Relaxed structures from a DFT study of interstitial Pt in BN (F-43m)

They can include metastable forms and reference structures, such as a clean host or a free molecule. Learned potentials proposed many of the starting structures, and made any amorphous part.

A periodic cell (B64N64Pt, charge -2), relaxed in HSE06 with forces of up to 0.38 eV/Å left:
129
Lattice="-7.2194 0 7.2194 0 7.2194 7.2194 -7.2194 7.2194 0" pbc="T T T"
B -1.809 1.801 0.011
B -3.613 3.611 0.011
B -3.613 1.815 1.806
B -5.401 3.65 1.827
B -1.809 3.611 1.82
B -7.198 5.428 1.833
B -3.605 5.417 1.832
B -9.024 7.218 1.807
B -5.418 7.216 1.832
B -7.225 9.018 1.822
N -2.71 2.708 2.713
N -8.13 8.122 2.715
N -4.487 4.513 2.75
N -6.33 6.352 2.756
B -5.426 1.822 3.609
B -3.629 3.617 3.608
B -9.024 5.408 3.622
B -5.421 5.418 3.626
B -1.803 5.408 3.63
B -10.818 7.23 3.611
B -7.22 7.216 3.624
B -3.615 7.209 3.633
B -9.024 9.033 3.622
B -5.418 9.01 3.624
N -4.527 2.705 4.517
N -6.325 4.511 4.527
N -2.77 4.502 4.476
N -8.13 6.313 4.525
N -4.525 6.313 4.526
N -9.927 8.124 4.519
N -6.331 8.082 4.487
N -8.138 9.944 4.531
B -5.369 0.053 5.419
B -7.221 1.805 5.42
B -2.003 3.538 5.411
B -9.03 3.606 5.425
B -5.423 3.607 5.423
B -10.826 5.415 5.426
B -7.226 5.415 5.426
B -3.634 5.418 5.423
B -9.024 7.218 5.433
B -5.42 7.215 5.423
B -1.804 7.211 5.433
B -10.862 9.002 5.432
B -7.199 9.007 5.414
B -3.605 9.009 5.424
N -6.094 9.71 6.087
B -7.533 11.974 6.094
N -6.325 2.705 6.33
N -8.127 4.51 6.33
N -4.529 4.506 6.333
N -9.928 6.315 6.328
N -6.325 6.311 6.328
N -2.772 6.362 6.336
N -11.728 8.133 6.327
N -8.132 8.101 6.336
N -4.485 8.088 6.327
N -10.027 9.846 6.34
N -8.774 11.687 6.373
B -7.225 3.608 7.233
B -9.03 5.416 7.235
B -5.423 5.417 7.234
B -14.432 7.219 7.217
B -10.835 7.214 7.243
B -7.228 7.221 7.234
B -3.628 7.232 7.222
B -12.644 9.016 7.236
B -5.402 9.017 7.192
B -2.001 5.429 7.301
B -12.587 5.457 7.266
B -9.079 8.968 7.282
Pt -7.21 10.721 7.32
B -10.873 10.804 7.257
N -8.125 2.706 8.133
N -9.924 4.513 8.136
N -6.326 4.509 8.134
N -8.13 6.311 8.137
N -4.527 6.321 8.134
N -11.691 6.351 8.143
N -13.546 8.118 8.139
N -9.983 8.065 8.148
N -6.329 8.111 8.124
N -2.71 8.125 8.13
N -11.763 9.909 8.15
N -4.497 9.934 8.125
N -8.136 13.525 8.112
N -10.027 11.719 8.212
N -6.103 11.967 8.343
N -8.393 9.672 8.391
B -7.222 5.421 9.037
B -5.426 7.231 9.019
B -12.645 10.824 9.045
B -9.038 7.205 9.054
B -10.851 9.003 9.058
B -7.266 8.996 9.064
B -9.078 10.779 9.094
B -10.862 12.628 9.058
N -8.121 4.514 9.938
N -6.31 6.327 9.917
N -11.742 8.11 9.948
N -4.514 8.132 9.926
N -13.546 9.92 9.941
N -6.328 9.934 9.945
N -11.729 11.732 9.927
N -9.927 13.539 9.934
N -9.927 6.307 9.953
N -8.128 8.082 9.976
N -9.984 9.911 9.994
N -8.131 11.722 9.954
B -5.37 5.421 10.79
B -7.229 7.238 10.823
B -14.433 10.843 10.843
B -10.834 10.816 10.847
B -7.227 10.826 10.838
B -9.038 9.006 10.855
N -13.432 11.746 11.63
N -8.108 6.371 11.688
N -6.31 8.143 11.73
N -11.691 9.916 11.706
N -8.129 9.921 11.747
N -9.928 11.73 11.743
N -11.704 13.553 11.724
N -9.927 8.106 11.751
B -6.939 5.677 12.391
B -12.587 10.794 12.604
N -8.121 8.121 13.544
N -9.924 9.922 13.545
N -11.716 11.734 13.544
N -13.427 13.652 13.531

A periodic cell (B64N64Pt, charge +3, net moment 1 μB), relaxed in DD-RSH-CAM with forces of up to 0.28 eV/Å left:
129
Lattice="-7.2194 0 7.2194 0 7.2194 7.2194 -7.2194 7.2194 0" pbc="T T T"
B -1.753 1.753 0.014
B -3.384 3.373 0.246
B -3.569 1.742 1.834
B -8.986 7.203 1.792
N -2.679 2.692 2.699
N -4.509 4.497 2.68
N -6.287 6.287 2.667
N -8.094 8.107 2.687
B -3.57 0.046 3.55
B -5.398 1.798 3.616
B -7.213 3.592 3.636
B -3.582 3.602 3.603
B -8.983 5.444 3.576
B -5.399 5.397 3.601
B -7.197 7.201 3.579
B -3.598 7.204 3.609
B -8.997 9.018 3.59
B -5.421 8.972 3.566
N -4.49 2.713 4.494
N -6.304 4.503 4.502
N -2.686 4.505 4.498
N -8.097 6.31 4.49
N -4.498 6.298 4.497
N -9.893 8.134 4.485
N -6.309 8.085 4.484
N -8.107 9.911 4.49
B -10.583 5.76 5.183
B -5.661 10.582 5.192
B -5.393 0.115 5.345
B -7.206 1.815 5.413
B -3.576 1.837 5.391
B -8.983 3.59 5.446
B -5.393 3.611 5.407
B -7.194 5.404 5.407
B -3.593 5.401 5.407
B -5.403 7.186 5.401
B -1.793 7.204 5.414
B -8.955 7.265 5.38
B -7.24 8.96 5.379
B -3.602 8.961 5.419
B -9.009 10.822 5.396
N -6.301 2.713 6.307
N -8.106 4.507 6.313
N -4.494 4.506 6.306
N -6.303 6.302 6.306
N -2.685 6.298 6.311
N -9.86 6.385 6.302
N -8.104 8.111 6.306
N -4.5 8.089 6.312
N -11.693 8.172 6.288
N -6.356 9.844 6.301
N -9.901 9.933 6.302
N -8.089 11.714 6.321
B -7.224 0.054 7.205
B -5.393 1.834 7.208
B -7.194 3.604 7.219
B -8.975 5.411 7.215
B -5.396 5.401 7.211
B -12.555 6.036 7.162
B -7.201 7.199 7.212
B -3.587 7.186 7.217
B -10.745 7.338 7.209
B -9.02 9.018 7.214
B -5.401 8.957 7.218
B -7.318 10.692 7.206
B -10.812 10.83 7.208
B -9.007 12.616 7.213
N -5.625 12.004 7.466
N -8.097 2.696 8.118
N -9.88 4.501 8.146
N -6.301 4.506 8.114
N -8.107 6.31 8.115
N -4.494 6.301 8.116
N -11.609 6.499 8.132
N -13.517 8.14 8.11
N -6.306 8.097 8.12
N -2.674 8.086 8.121
N -9.885 8.157 8.12
N -11.713 9.932 8.114
N -8.154 9.872 8.131
N -9.909 11.722 8.116
N -8.077 13.508 8.1
N -4.485 9.846 8.169
N -6.457 11.46 8.258
B -5.404 3.604 9.008
B -10.802 5.421 9.028
B -7.2 5.406 9.015
B -9.007 7.216 9.024
B -5.396 7.199 9.016
B -12.611 7.274 9.038
B -14.42 9.021 9.014
B -10.816 9.035 9.021
B -7.22 8.981 9.035
B -9.04 10.811 9.027
B -10.811 12.624 9.008
B -8.97 3.592 9.051
B -5.39 10.691 9.132
B -7.253 12.609 9.064
N -8.105 4.507 9.917
N -9.913 6.31 9.921
N -6.301 6.309 9.921
N -11.717 8.123 9.924
N -8.117 8.105 9.932
N -4.492 8.11 9.916
N -13.526 9.915 9.909
N -9.927 9.925 9.938
N -11.72 11.726 9.919
N -8.136 11.711 9.947
N -9.899 13.53 9.91
N -6.317 9.871 9.967
B -7.239 3.592 10.782
B -9.01 5.409 10.826
B -5.399 5.411 10.79
B -7.207 7.215 10.824
B -9.021 9.013 10.837
B -10.85 10.81 10.797
N -8.106 6.309 11.728
N -9.917 8.105 11.731
N -6.306 8.153 11.701
N -11.748 9.861 11.691
N -8.124 9.925 11.741
N -13.555 11.719 11.692
N -11.705 13.604 11.676
N -9.957 11.723 11.771
B -7.213 5.419 12.62
Pt -11.579 11.625 13.379
N -13.537 13.71 13.435
N -8.111 8.122 13.531
N -9.878 9.861 13.564

A periodic cell (B64N64Pt, charge +2), relaxed in DD-RSH-CAM with forces of up to 0.47 eV/Å left:
129
Lattice="-7.2194 0 7.2194 0 7.2194 7.2194 -7.2194 7.2194 0" pbc="T T T"
B -1.759 1.756 0.011
B -3.412 3.386 0.229
N -2.686 2.692 2.698
N -4.512 4.492 2.707
N -6.279 6.281 2.654
N -8.096 8.106 2.683
B -3.574 0.039 3.555
B -5.403 1.789 3.623
B -7.212 3.585 3.632
B -3.594 3.607 3.603
B -8.982 5.429 3.574
B -5.396 5.393 3.597
B -7.191 7.195 3.567
B -9.001 9.019 3.586
B -5.418 8.976 3.564
N -4.493 2.71 4.497
N -6.307 4.502 4.503
N -2.69 4.506 4.497
N -8.092 6.31 4.483
N -4.5 6.302 4.497
N -9.895 8.134 4.483
N -6.307 8.086 4.479
N -8.11 9.912 4.486
B -10.593 5.736 5.198
B -5.66 10.594 5.192
B -5.4 0.092 5.369
B -7.209 1.808 5.416
B -3.581 1.837 5.389
B -8.99 3.592 5.441
B -5.397 3.609 5.405
B -1.792 3.607 5.394
B -7.196 5.404 5.403
B -3.595 5.403 5.404
B -5.402 7.19 5.398
B -1.794 7.204 5.414
B -8.954 7.263 5.376
B -7.237 8.966 5.377
B -3.601 8.967 5.418
N -6.305 2.712 6.307
N -8.11 4.509 6.312
N -4.497 4.507 6.305
N -6.305 6.303 6.304
N -2.689 6.3 6.308
N -9.854 6.391 6.296
N -8.101 8.114 6.301
N -4.502 8.091 6.31
N -11.694 8.176 6.284
N -9.901 9.935 6.298
N -6.354 9.851 6.295
N -8.098 11.717 6.309
B -7.224 0.043 7.207
B -5.395 1.832 7.206
B -7.2 3.605 7.217
B -8.986 5.413 7.213
B -5.399 5.403 7.208
B -12.55 5.985 7.189
B -7.203 7.202 7.21
B -3.589 7.189 7.215
B -10.737 7.359 7.205
B -9.009 9.029 7.213
B -5.401 8.964 7.22
B -7.3 10.725 7.207
B -10.812 10.83 7.205
B -9.007 12.618 7.208
N -5.404 11.994 7.703
N -8.102 2.698 8.116
N -9.889 4.5 8.144
N -6.304 4.507 8.112
N -8.109 6.311 8.113
N -4.497 6.302 8.114
N -11.584 6.556 8.109
N -13.521 8.143 8.107
N -6.309 8.097 8.119
N -2.677 8.084 8.12
N -9.87 8.173 8.116
N -11.713 9.934 8.112
N -8.148 9.879 8.125
N -9.91 11.722 8.114
N -8.085 13.507 8.098
N -4.489 9.829 8.174
N -6.479 11.442 8.233
B -8.985 3.596 9.045
B -5.405 3.605 9.007
B -10.83 5.425 9.011
B -7.206 5.408 9.014
B -9.009 7.219 9.022
B -5.399 7.201 9.017
B -12.597 7.278 9.022
B -14.423 9.022 9.01
B -10.81 9.039 9.019
B -7.22 8.986 9.038
B -9.033 10.811 9.024
B -10.811 12.625 9.007
B -7.24 12.584 9.035
B -8.988 14.418 9.008
B -3.581 8.962 9.051
B -5.426 10.706 9.115
N -8.112 4.508 9.913
N -9.916 6.312 9.917
N -6.304 6.308 9.921
N -11.713 8.13 9.923
N -8.118 8.104 9.933
N -4.495 8.104 9.921
N -13.528 9.918 9.906
N -9.925 9.927 9.935
N -11.721 11.727 9.917
N -8.13 11.706 9.939
N -9.901 13.528 9.908
N -6.319 9.855 9.981
B -7.244 3.595 10.779
B -9.017 5.411 10.822
B -5.401 5.411 10.793
B -10.818 7.205 10.824
B -7.209 7.213 10.829
B -9.02 9.012 10.836
B -10.842 10.817 10.799
N -8.108 6.309 11.728
N -9.918 8.106 11.73
N -6.306 8.138 11.716
N -11.745 9.866 11.688
N -8.125 9.921 11.743
N -13.565 11.719 11.684
N -9.934 11.73 11.746
N -11.707 13.599 11.679
B -7.214 5.416 12.629
Pt -11.6 11.621 13.362
N -8.113 8.119 13.533
N -13.542 13.675 13.47
N -9.879 9.86 13.562

A periodic cell (B64N64Pt, charge +1, net moment 1 μB), relaxed in DD-RSH-CAM with forces of up to 0.45 eV/Å left:
129
Lattice="-7.2194 0 7.2194 0 7.2194 7.2194 -7.2194 7.2194 0" pbc="T T T"
B -3.368 3.41 0.165
B -3.541 1.735 1.824
B -5.157 3.546 1.838
N -6.307 6.286 2.646
N -2.656 2.686 2.708
N -4.394 4.503 2.744
N -8.1 8.113 2.688
B -3.59 0.019 3.575
B -5.384 1.808 3.587
B -7.186 3.623 3.567
B -3.547 3.602 3.624
B -5.386 5.398 3.579
B -7.198 7.202 3.576
B -8.993 9.01 3.598
N -4.485 2.703 4.492
N -6.29 4.509 4.479
N -2.684 4.508 4.497
N -8.09 6.311 4.48
N -4.496 6.314 4.484
N -9.901 8.119 4.491
N -6.304 8.101 4.485
N -8.112 9.91 4.492
B -10.607 5.583 5.207
B -5.619 10.635 5.236
B -5.387 0.023 5.408
B -7.189 1.808 5.394
B -3.592 1.803 5.394
B -8.967 3.605 5.39
B -5.391 3.606 5.391
B -1.824 3.599 5.376
B -7.187 5.411 5.387
B -3.6 5.411 5.392
B -8.971 7.234 5.385
B -5.397 7.208 5.392
B -7.237 8.977 5.392
B -7.227 12.612 5.428
N -6.291 2.706 6.296
N -8.086 4.508 6.294
N -4.498 4.509 6.293
N -6.294 6.311 6.295
N -2.711 6.32 6.289
N -9.849 6.353 6.292
N -11.702 8.127 6.302
N -8.108 8.105 6.298
N -4.496 8.117 6.3
N -9.927 9.913 6.292
N -6.37 9.879 6.317
N -8.192 11.711 6.253
B -7.234 0.031 7.221
B -8.964 1.77 7.207
B -7.186 3.604 7.204
B -3.603 3.603 7.198
B -8.966 5.413 7.202
B -5.395 5.41 7.201
B -1.839 5.423 7.189
B -7.193 7.211 7.202
B -3.595 7.213 7.206
B -10.761 7.273 7.211
B -12.613 9.029 7.206
B -9.043 8.991 7.204
B -5.386 8.994 7.221
B -7.428 10.732 7.163
B -12.589 5.755 7.424
N -8.083 2.697 8.11
N -9.84 4.502 8.148
N -6.294 4.508 8.106
N -8.087 6.316 8.109
N -4.498 6.313 8.104
N -13.516 8.131 8.114
N -9.898 8.127 8.113
N -6.293 8.114 8.107
N -2.677 8.105 8.109
N -8.201 9.848 8.101
N -11.716 9.923 8.108
N -9.931 11.726 8.103
N -6.905 11.692 8.072
N -5.643 11.749 8.093
N -8.192 13.597 8.101
N -11.596 6.458 8.176
N -4.379 9.81 8.165
B -8.96 3.594 9.044
B -7.19 5.411 9.012
B -3.6 5.414 9.008
B -8.983 7.226 9.017
B -5.393 7.212 9.013
B -1.813 7.235 9.006
B -12.605 7.262 9.043
B -14.415 9.019 9.015
B -10.815 9.024 9.015
B -7.199 9.025 8.995
B -12.618 10.824 9.01
B -9.051 10.807 9.015
B -7.397 12.68 9.002
B -10.74 5.433 9.058
N -8.092 4.509 9.918
N -9.868 6.328 9.934
N -6.295 6.313 9.915
N -11.713 8.128 9.928
N -8.087 8.125 9.918
N -4.484 8.11 9.915
N -13.52 9.92 9.911
N -9.928 9.917 9.921
N -6.264 9.952 9.87
N -11.719 11.727 9.916
N -8.161 11.731 9.926
N -9.918 13.54 9.906
B -7.23 3.596 10.793
B -8.987 5.414 10.833
B -5.396 5.412 10.804
B -10.802 7.22 10.825
B -7.19 7.22 10.823
B -12.623 8.995 10.799
B -8.998 9.023 10.817
B -10.817 10.827 10.806
B -8.996 12.634 10.793
N -8.089 6.316 11.736
N -9.902 8.12 11.721
N -6.287 8.125 11.716
N -11.732 9.89 11.699
N -8.083 9.926 11.7
N -13.566 11.718 11.691
N -9.856 11.732 11.668
N -11.705 13.571 11.684
B -9.004 7.217 12.624
B -10.805 9.001 12.627
N -8.092 8.12 13.519
N -9.842 9.878 13.525
Pt -11.71 11.723 13.509
N -13.535 13.572 13.584

A periodic cell (B64N64Pt), relaxed in DD-RSH-CAM with forces of up to 0.30 eV/Å left:
129
Lattice="-7.2194 0 7.2194 0 7.2194 7.2194 -7.2194 7.2194 0" pbc="T T T"
B -0.022 0.024 0.004
B -3.391 3.425 0.135
B -5.446 5.742 0.302
B -3.544 1.741 1.819
B -5.16 3.56 1.866
N -2.653 2.685 2.709
N -6.307 6.285 2.653
N -8.099 8.112 2.688
N -4.378 4.501 2.767
B -5.386 1.806 3.587
B -7.188 3.622 3.567
B -3.542 3.602 3.629
B -5.382 5.397 3.582
B -7.196 7.198 3.577
B -8.991 9.009 3.599
N -4.484 2.699 4.495
N -6.288 4.508 4.482
N -2.683 4.508 4.496
N -8.089 6.309 4.481
N -4.494 6.317 4.488
N -9.901 8.116 4.49
N -6.301 8.104 4.485
N -8.11 9.911 4.49
B -10.62 5.514 5.189
B -5.558 10.672 5.261
B -7.19 1.803 5.393
B -8.973 3.603 5.383
B -5.391 3.603 5.391
B -1.827 3.6 5.369
B -7.189 5.411 5.386
B -3.599 5.412 5.391
B -12.606 7.229 5.408
B -8.975 7.226 5.387
B -5.396 7.215 5.393
B -10.812 9.015 5.394
B -7.225 8.99 5.396
B -7.228 12.608 5.425
N -8.211 11.711 6.229
N -6.291 2.702 6.296
N -8.086 4.506 6.293
N -4.497 4.508 6.293
N -9.849 6.343 6.286
N -6.293 6.313 6.295
N -2.713 6.323 6.287
N -11.704 8.118 6.302
N -8.105 8.106 6.295
N -4.496 8.123 6.299
N -9.929 9.909 6.289
N -6.36 9.89 6.308
B -7.418 10.77 7.144
B -8.97 1.774 7.202
B -7.189 3.603 7.202
B -3.601 3.599 7.197
B -8.972 5.412 7.199
B -5.395 5.411 7.2
B -1.838 5.422 7.184
B -7.193 7.216 7.2
B -3.597 7.219 7.203
B -10.766 7.258 7.207
B -12.614 9.022 7.206
B -9.037 8.991 7.202
B -5.388 9.014 7.221
N -6.924 11.728 8.031
N -8.084 2.697 8.108
N -9.838 4.5 8.15
N -6.293 4.507 8.104
N -8.086 6.315 8.106
N -4.498 6.315 8.101
N -13.519 8.129 8.117
N -9.899 8.12 8.107
N -6.293 8.119 8.104
N -2.679 8.108 8.107
N -11.716 9.919 8.106
N -8.195 9.853 8.091
N -9.93 11.724 8.099
N -5.627 11.728 8.143
N -8.202 13.595 8.104
N -11.605 6.455 8.188
N -4.379 9.814 8.168
B -8.963 3.596 9.041
B -7.19 5.412 9.01
B -3.598 5.412 9.007
B -8.982 7.226 9.014
B -5.393 7.216 9.009
B -1.816 7.232 9.004
B -14.416 9.02 9.016
B -10.811 9.019 9.012
B -7.197 9.036 8.988
B -12.616 10.822 9.01
B -9.041 10.804 9.01
B -7.406 12.641 8.996
B -10.74 5.427 9.065
B -12.607 7.263 9.055
N -8.09 4.508 9.917
N -9.865 6.329 9.934
N -6.295 6.314 9.909
N -11.711 8.129 9.93
N -8.085 8.126 9.913
N -4.484 8.111 9.912
N -13.518 9.92 9.91
N -9.923 9.911 9.913
N -6.266 9.952 9.878
N -11.717 11.725 9.911
N -8.164 11.727 9.934
N -9.919 13.537 9.903
B -7.221 3.6 10.799
B -8.985 5.413 10.831
B -5.396 5.412 10.805
B -10.799 7.221 10.825
B -7.19 7.219 10.819
B -3.594 7.232 10.795
B -12.614 9.002 10.805
B -8.996 9.022 10.812
B -10.809 10.821 10.805
B -8.993 12.62 10.791
N -9.838 11.722 11.643
N -8.089 6.318 11.731
N -9.9 8.12 11.718
N -6.287 8.12 11.715
N -11.724 9.888 11.692
N -8.081 9.921 11.701
N -13.56 11.719 11.687
N -11.703 13.567 11.67
B -9.004 7.218 12.621
B -10.805 9.011 12.623
N -8.094 8.119 13.519
N -9.843 9.878 13.521
Pt -11.735 11.813 13.578
N -13.541 13.571 13.583

A periodic cell (B64N64Pt, charge -1, net moment 1 μB), relaxed in DD-RSH-CAM with forces of up to 0.32 eV/Å left:
129
Lattice="-7.2194 0 7.2194 0 7.2194 7.2194 -7.2194 7.2194 0" pbc="T T T"
B -5.397 5.4 0.011
B -7.182 7.216 0.04
B -0.751 1.898 1.731
B -5.419 3.605 1.821
B -1.919 3.676 1.826
B -7.171 5.388 1.812
B -3.599 5.403 1.819
N -1.523 1.087 2.572
N -6.081 6.125 2.573
N -2.83 2.797 2.743
N -4.496 4.487 2.729
Pt -7.283 7.394 3.386
B -5.427 1.804 3.636
B -7.217 3.611 3.633
B -3.657 3.636 3.639
B -5.375 5.379 3.612
B -1.797 5.397 3.635
B -3.574 7.202 3.638
B -7.188 10.798 3.624
B -1.992 1.859 3.668
B -9.044 5.391 3.658
N -4.538 2.708 4.545
N -6.323 4.505 4.531
N -2.711 4.51 4.537
N -4.493 6.308 4.531
N -8.128 9.921 4.513
N -9.987 8.118 4.562
N -8.269 6.175 4.66
N -6.121 8.267 4.689
B -7.222 1.799 5.447
B -9.033 3.604 5.428
B -5.434 3.605 5.446
B -10.831 5.406 5.432
B -7.26 5.401 5.436
B -3.609 5.409 5.435
B -12.63 7.213 5.436
B -9.042 7.182 5.445
B -5.389 7.228 5.45
B -1.796 7.206 5.443
B -10.844 9.016 5.444
B -7.185 9.031 5.443
B -3.602 9.02 5.434
B -9.017 10.828 5.43
B -5.4 10.827 5.439
B -7.21 12.623 5.436
N -8.128 4.488 6.348
N -4.516 4.501 6.338
N -9.942 6.309 6.348
N -6.326 6.307 6.329
N -2.709 6.305 6.332
N -11.709 8.115 6.319
N -8.111 8.11 6.325
N -4.505 8.11 6.344
N -9.917 9.922 6.33
N -8.117 11.73 6.333
N -6.329 2.686 6.36
N -6.317 9.946 6.35
B -7.258 3.598 7.239
B -9.031 5.411 7.234
B -5.435 5.394 7.233
B -10.802 7.2 7.228
B -7.219 7.208 7.226
B -3.658 7.202 7.207
B -12.577 8.999 7.224
B -9.008 9.014 7.228
B -5.423 9.019 7.233
B -1.918 9.016 7.164
B -10.812 10.824 7.237
B -7.21 10.824 7.234
B -3.633 10.831 7.227
B -9.015 12.635 7.238
N -8.361 2.815 8.016
N -9.962 4.537 8.131
N -11.648 6.274 8.101
N -8.118 6.303 8.136
N -4.538 6.295 8.131
N -13.322 8.018 8.08
N -9.9 8.111 8.131
N -6.322 8.113 8.136
N -2.822 8.101 8.051
N -11.692 9.92 8.136
N -8.114 9.921 8.136
N -4.536 9.928 8.128
N -9.916 11.73 8.138
N -6.313 11.704 8.109
N -8.12 13.552 8.146
N -6.331 4.476 8.15
B -7.222 5.392 9.039
B -12.496 7.124 9.002
B -9.01 7.206 9.041
B -5.428 7.206 9.037
B -1.989 7.191 8.997
B -10.786 9.011 9.048
B -7.218 9.018 9.04
B -3.667 9.035 9.032
B -9.007 10.831 9.045
B -10.843 12.617 9.044
B -12.58 10.83 9.057
B -13.815 8.751 9.293
N -8.123 4.486 9.932
N -9.903 6.297 9.946
N -6.322 6.302 9.943
N -8.113 8.112 9.945
N -4.534 8.117 9.942
N -9.901 9.925 9.945
N -6.321 9.921 9.944
N -11.71 11.736 9.942
N -8.109 11.729 9.947
N -9.985 13.502 9.943
N -11.641 8.1 9.956
N -13.328 9.967 10.035
B -12.631 12.622 10.846
B -7.218 7.208 10.851
B -9.011 9.018 10.853
B -12.505 9.058 10.929
B -10.805 10.828 10.856
B -10.856 14.43 10.853
N -13.531 11.723 11.75
N -9.944 11.707 11.746
N -8.113 6.304 11.753
N -9.902 8.11 11.76
N -6.322 8.113 11.755
N -8.118 9.92 11.754
N -11.654 9.951 11.782
N -11.744 13.526 11.75
N -9.965 9.925 13.519
N -11.735 11.729 13.546
N -8.122 8.124 13.57
N -13.53 13.525 13.552

A periodic cell (B64N64Pt, charge +4), relaxed in DD-RSH-CAM with forces of up to 0.37 eV/Å left:
129
Lattice="-7.2194 0 7.2194 0 7.2194 7.2194 -7.2194 7.2194 0" pbc="T T T"
B -1.748 1.758 0.012
B -3.362 3.384 0.236
B -3.54 1.724 1.842
B -9 7.213 1.793
B -5.18 3.388 2.014
N -2.668 2.687 2.705
N -4.484 4.502 2.68
N -6.291 6.278 2.654
N -8.097 8.104 2.687
B -3.57 0.039 3.559
B -5.376 1.789 3.62
B -7.212 3.619 3.623
B -3.55 3.59 3.627
B -5.404 5.4 3.603
B -8.991 5.455 3.578
B -7.2 7.201 3.578
B -8.991 9.009 3.594
B -5.423 8.972 3.567
N -4.485 2.709 4.494
N -6.301 4.506 4.496
N -2.684 4.505 4.498
N -8.1 6.309 4.489
N -4.498 6.299 4.491
N -9.895 8.129 4.488
N -6.312 8.081 4.482
N -8.111 9.906 4.49
B -10.581 5.747 5.191
B -5.675 10.569 5.18
B -5.383 0.099 5.359
B -7.202 1.82 5.41
B -3.576 1.827 5.398
B -8.979 3.595 5.444
B -5.393 3.612 5.409
B -1.806 3.592 5.388
B -7.193 5.406 5.406
B -3.598 5.402 5.405
B -5.404 7.186 5.399
B -8.958 7.258 5.38
B -7.248 8.947 5.371
B -3.599 8.966 5.417
N -6.298 2.712 6.304
N -8.099 4.508 6.311
N -4.496 4.506 6.304
N -6.303 6.303 6.304
N -2.694 6.304 6.303
N -9.861 6.376 6.307
N -8.108 8.104 6.303
N -4.5 8.096 6.312
N -11.692 8.161 6.294
N -6.364 9.84 6.299
N -9.908 9.925 6.3
N -8.12 11.71 6.303
B -7.226 0.057 7.211
B -5.392 1.832 7.209
B -7.188 3.604 7.218
B -3.6 3.607 7.206
B -8.963 5.412 7.213
B -5.398 5.402 7.21
B -1.816 5.403 7.207
B -12.513 6.025 7.217
B -7.201 7.196 7.208
B -3.592 7.189 7.215
B -10.735 7.334 7.215
B -9.031 9.005 7.212
B -5.407 8.951 7.216
B -7.375 10.645 7.153
N -5.686 11.994 7.531
N -8.092 2.694 8.118
N -9.867 4.504 8.145
N -6.3 4.506 8.114
N -8.1 6.311 8.115
N -4.496 6.304 8.115
N -13.514 8.135 8.112
N -6.303 8.1 8.117
N -2.675 8.09 8.119
N -9.884 8.154 8.122
N -11.714 9.929 8.114
N -8.169 9.86 8.12
N -6.65 11.592 8.094
N -9.918 11.722 8.114
N -8.114 13.532 8.097
N -11.577 6.49 8.154
N -4.458 9.85 8.175
B -5.405 3.603 9.007
B -10.763 5.428 9.035
B -7.195 5.406 9.015
B -8.995 7.222 9.024
B -5.396 7.196 9.015
B -12.607 7.276 9.044
B -14.418 9.019 9.016
B -10.817 9.035 9.022
B -7.218 8.988 9.011
B -9.054 10.811 9.025
B -10.819 12.624 9.009
B -8.958 3.589 9.05
B -7.316 12.657 9.067
N -8.1 4.506 9.918
N -9.894 6.314 9.928
N -6.298 6.311 9.921
N -11.716 8.124 9.928
N -8.103 8.117 9.93
N -4.487 8.109 9.919
N -13.526 9.913 9.91
N -9.93 9.928 9.939
N -6.303 9.931 9.905
N -11.722 11.726 9.92
N -8.151 11.723 9.946
N -9.907 13.533 9.913
B -7.24 3.586 10.78
B -8.999 5.41 10.827
B -5.4 5.41 10.789
B -10.812 7.208 10.829
B -7.201 7.218 10.822
B -9.015 9.02 10.833
B -10.855 10.811 10.801
N -8.098 6.311 11.732
N -9.913 8.109 11.73
N -6.299 8.155 11.701
N -11.751 9.864 11.697
N -8.113 9.934 11.729
N -13.558 11.716 11.693
N -11.707 13.595 11.687
N -9.974 11.719 11.789
B -7.221 5.406 12.615
B -9.01 7.208 12.632
Pt -11.621 11.626 13.404
N -8.106 8.124 13.528
N -13.524 13.678 13.477
N -9.874 9.871 13.559
